Calculated properties

[DSH] CaLaAsSe [R3m], Vac_{Se}^{×} defect, supercell of 28 atoms (remark: doubtful: the moment doesn't fit the electron count, so bands are partly filled on this k-mesh): calculated largest eigenvalue gap in the neighborhood of the Fermi level = 0.607 eV, calculated HOMO-LUMO gap = 0.000 eV, total spin moment ms of the cell = 1.25 μ_B, largest local magnetic moment (spin contribution) = 0.037 μ_B
[r2SCAN] alpha-PbBiVO5, Va_{Bi}^{×} defect, supercell of 32 atoms: calculated largest eigenvalue gap in the neighborhood of the Fermi level = 1.143 eV, calculated HOMO-LUMO gap = 0.411 eV
[LDA] B-tantalum pentoxide [C2/c], Cd_{Ta} defect, sublattice concentration 1/8 (remark: doubtful): calculated largest eigenvalue gap in the neighborhood of the Fermi level = 2.084 eV; vs measured: undoped Ta2O5 (phase not stated): band gap = 4.2 eV (300 K)
[HSE06] InGa3P2Sb2 [P-4m2], P_{Sb}^{×} defect, supercell of 32 atoms: calculated largest eigenvalue gap in the neighborhood of the Fermi level = 0.737 eV, calculated HOMO-LUMO gap = 0.737 eV
[LDA] Cd4AsSe2I [I-42m], neutral I-on-As antisite, 32-atom cell: calculated largest eigenvalue gap in the neighborhood of the Fermi level = 0.218 eV, calculated HOMO-LUMO gap = 0.000 eV
[HSE06] ZrTeS4, Te_{Zr}^{×} defect in a sheet, supercell of 36 atoms: calculated largest eigenvalue gap in the neighborhood of the Fermi level = 1.830 eV, calculated HOMO-LUMO gap = 1.830 eV
[HSE06] AgCuS [Cmcm], neutral Cu-on-Ag antisite, 24-atom cell: calculated largest eigenvalue gap in the neighborhood of the Fermi level = 1.135 eV, calculated HOMO-LUMO gap = 1.135 eV; vs measured: undoped AgCuS (room-temperature orthorhombic (beta), Cmc21): band gap = 0.9 eV (optical diffuse reflectance)
[r2SCAN] Sr2SeBr2, S_{Br} defect in a sheet, sublattice concentration 1/14: calculated largest eigenvalue gap in the neighborhood of the Fermi level = 3.097 eV, calculated HOMO-LUMO gap = 0.823 eV
[DD-r2SCANH] titanium dioxide-II [Pbcn]: calculated largest eigenvalue gap in the neighborhood of the Fermi level = 4.347 eV, calculated HOMO-LUMO gap = 4.347 eV; vs measured: TiO2 (Pbcn): band gap = 3.18 eV (powder, nanostructure, valence-loss EELS and UV-VIS diffuse reflectance)
[HSE06+D3(BJ)] AgCN4H4 [P-1]: calculated largest eigenvalue gap in the neighborhood of the Fermi level = 4.083 eV, calculated HOMO-LUMO gap = 4.083 eV
[DD-r2SCANH] CsK2CdF5 [Immm], Vac_{Cd}^{×} defect, supercell of 36 atoms: calculated largest eigenvalue gap in the neighborhood of the Fermi level = 6.666 eV, calculated HOMO-LUMO gap = 1.628 eV, total spin moment ms of the cell = 2 μ_B, largest local magnetic moment (spin contribution) = 0.287 μ_B
[PBEsol] GeS2 [I-42d], Fe substituting for Ge, 1 in 16 (remark: doubtful): calculated largest eigenvalue gap in the neighborhood of the Fermi level = 0.507 eV; vs measured: undoped GeS2 (amorphous): optical gap = 3.2 eV (298 K, approximate)